Calculated properties

compound & space group & case & method & calculated band gap [eV] & experimental value \\
\hline
B20 MnSi & P2$_1$3, No. 198 & - & DFT-LDA & 0.00 & band gap = 0 eV (a metal, no gap) \\
rutile SnO2 & P42/mnm & - & RPBE+D3 & 0.71 & band gap = 3.6 eV (bulk) \\
orthorhombic Mo$_2$Nb (100) & Fmmm, No. 69 & 7.9 Å film & r²SCAN & 0.00 & - \\
rhombohedral ordered Mg$_{0.5}$Hg$_{0.5}$S (11-20) & R3m, No. 160 & 4.1 Å film & HSE06@PBE & 3.65 & - \\
Pb2HfTiO6 & I4/m & - & mBJ & 2.78 & - \\
cubic AlN & Fm-3m, No. 225 & - & PBEsol+D3 & 4.44 & AlN (phase not stated): band gap = 6.2 eV (extrapolated to 0 K, Varshni fit) \\
orthorhombic AgCuS (100) & Cmcm, No. 63 & 3.9 Å film & DFT-LDA & 2.35 & bulk AgCuS (room-temperature orthorhombic (beta), Cmc21): band gap = 0.9 eV (optical diffuse reflectance) \\
AsF$_6$Na & - & (001) thin film, about 8 Å thick (on the ordered crystal's own axes), with Br for the outermost F & DFT-LDA & 2.74 & - \\